With r²SCAN+rVV10, we obtain for h-boron nitride (at 1.5 GPa) a volume per atom of 8.6 Å^3/atom. As measured, BN (P63/mmc) at ambient pressure has a volume of 9.04 Å³/atom (diffraction).
Calculations on the indium gallium aluminum arsenide InGa₄AlAs₆ [P3m1, trigonal] with GFN1-xTB (tight binding) yield a volume per atom of 23.7 Å^3/atom.
Calculations on PbCdPSb [R3m, rhombohedral] with RPBE yield a volume per atom of 35.0 Å^3/atom.
With PET-OMat-S (machine-learned potential), we obtain for PdFe₃ intermetallic [Fm3̄m, cubic] a volume per atom of 12.9 Å^3/atom. Measurements on PdFe3 (Pm-3m) find a volume of 13.91 Å³/atom (diffraction).
With DFT-PBE, we obtain for Pr2MoN2O2 [P-6m2] (at 2.5 GPa) a volume per atom of 14.3 Å^3/atom.
With DFT-PBEsol, we obtain for Cr₃Fe₃GaBi intermetallic [Pm, monoclinic] a volume per atom of 13.0 Å^3/atom.
With DFT-PBE, we obtain for Ga₂NAs [R3m, rhombohedral] a volume per atom of 17.4 Å^3/atom.
With DFT-PBE, we obtain for NaLuS₂ (sodium lutetium sulfide) [R3̄m, rhombohedral] (+4.5% [11̄00] uniaxial strain) a volume per atom of 22.6 Å^3/atom. Experimentally, unstrained NaLuS2 (R-3m) has a volume of 21.69 Å³/atom (300 K, diffraction).